Simulation summary

According to DFT-PBEsol, Ca2BN2 in R-3m has a formation enthalpy of -1.02 eV per atom. At the DFT-r2SCAN level, Co2MgO4 in P4122 shows an average volume per atom of 9.7 Å3/atom. According to r²SCAN with independent particles and HSE06's gap, where absorption reaches 1 per μm, Be4Si11H21 in P-1 (remark: by direct transitions alone, 0.25 eV above the indirect gap) has a photon energy at α = 1 × 10⁴ cm⁻¹ of 3.30 eV. At the Meep, on r²SCAN level, Fe2CoS3 in Imm2 (gap: own, wavelength: 193, period: 100, width: 30, height: 150) shows a WGP ER (λ = 193 nm) of 38.1 dB and a 193 nm transmittance as a wire-grid polarizer of 29 %. At the DFT-HSE06 level, rock-salt InN in Fm-3m shows a computed minimum vertical gap between the valence and conduction bands of 1.82 eV. In the lab, InN (wurtzite, P63mc) shows a band gap of 0.7 eV (298 K, approximate). According to DFT-r2SCAN, Fe4Ba3O12 in Im-3m has a K0 of 145 GPa. At the DFT-HSE06 level, orthorhombic SnSe in Pnma shows a computed band gap of 1.16 eV. Measurements on it find a band gap of 0.9 eV (approximate). At the r²SCAN+U level, Pt2PdMnO6 in R3 shows a mass density of 9.22 g/cm^3 and an E_compound − E_competing phases of 162 meV atom⁻¹. At the DFT-r2SCAN level, MgNd3PbSb3O14 in R-3m (temperature: 300) shows a c-axis κ_lat at 300 K from first-principles Boltzmann transport (r²SCAN) of 2.61 W m-1 K-1. At the r²SCAN+rVV10 level, Al4InAs5 in P21 shows a modulus of rigidity (G) of 40 GPa and a Young's modulus (Y) of 101 GPa. According to DFT-r2SCAN, AlYTeO6 in P-31c has an average volume per atom of 11.9 Å3/atom. At the Boltzmann equation in r²SCAN level, Mo2O3(PO4)2 in Fmm2 (temperature: 300) shows an orientation-averaged phonon thermal conductivity at 300 K from r²SCAN Boltzmann transport calculations of 1.85 W m-1 K-1, a smallest principal value of the lattice thermal conductivity tensor at 300 K from the Boltzmann transport equation with r²SCAN of 1.29 W m-1 K-1, a max-to-min anisotropy ratio of the phonon thermal conductivity at 300 K from r²SCAN BTE calculations of 2.19, an average phonon broadening relative to mode frequency at 300 K from the BTE with the r2SCAN functional of 5.68 % and a proportion of κL due to wave-like phonon tunnelling at 300 K (Boltzmann equation, r2SCAN) of 29.41 %. At the r²SCAN+rVV10 level, In4Ag2Se7 in C2 shows a modulus of rigidity (G) of 13 GPa and a Young's modulus (Y) of 35 GPa. According to AMSET without the carriers' screening of phonons (r²SCAN's bands fitted to HSE06's, with spin-orbit coupling), Ga2In2Tl2Te9 in P-4 (temperature: 600, bands: hse06, carriers: electrons, doping: 19) has a Seebeck coefficient calculated with AMSET at 600 K and an electron concentration of 10¹⁹ cm⁻³ of -303 μV/K, an AMSET-calculated power factor (PF) at 600 K, maximised over electron concentration of 8.3 μW/(cm K²), a peak n-type thermoelectric power factor S²σ at 600 K along the most favorable axis, from AMSET of 9.0 μW/(cm K²), an AMSET n-type PF_best/PF_worst at 600 K and the optimal doping for the best axis of 1.3 and a maximum figure of merit zT under electron doping at 600 K using an assumed lattice thermal conductivity of 0.38. According to DFT-HSE06, CdCaF4 in I41/amd has a computed band gap of 6.58 eV. According to Boltzmann equation in r²SCAN, WErB4 in P6/mmm has a proportion of κL due to wave-like phonon tunnelling at 300 K (Boltzmann equation, r2SCAN) of 0.41 % and an average phonon broadening relative to mode frequency at 300 K from the BTE with the r2SCAN functional of 0.43 %. At the DFT-HSE06 level, MgTiN2 in Pnma shows a magnetization M of 0.00 μ_B/atom. According to DFT-HSE06, ThInKCl6 in P-6 has a computed band gap of 3.77 eV. According to DFT-r2SCAN, GaNi4Zr4Ge2As (01-18) in R3m (spin polarization neglected) (remark: may be polar) has a surface energy per unit area of 1.98 J m⁻². At the r²SCAN+rVV10 level, 3R-MoS2 in R3m shows a phonon thermal conductivity κph in the direction where it is highest, from the Boltzmann equation with r2SCAN at 300 K of 100.31 W m-1 K-1 and a relative increase in κph at T = 300 K with all elements monoisotopic (r²SCAN including dispersion forces) of 18.2 %. According to DFT-r2SCAN, GaZnGeN3 in C2221 has a mass density of 6.08 g/cm^3, an E_compound − E_competing phases of 12 meV atom⁻¹ and a cohesive energy of the solid of 4.16 eV per atom. At the DFT-PBEsol level, V2CTe in P63/mmc shows a modulus of rigidity (G) of 67 GPa and a Young's modulus (Y) of 176 GPa. According to r²SCAN+D4, Pt2Ag5H4 in I4/mmm has a mass density of 11.22 g/cm^3, an E_compound − E_competing phases of 132 meV atom⁻¹ and a DOS at the Fermi level of 0.19 per eV per atom. At the r²SCAN+rVV10 level, Bi2O2(TeO3) in P1 shows an ε(0) of 34.7. In the lab, Bi2O2(TeO3) (Aem2) shows a static permittivity of 70 (single crystal, along b, 295 K, AC dielectric measurement).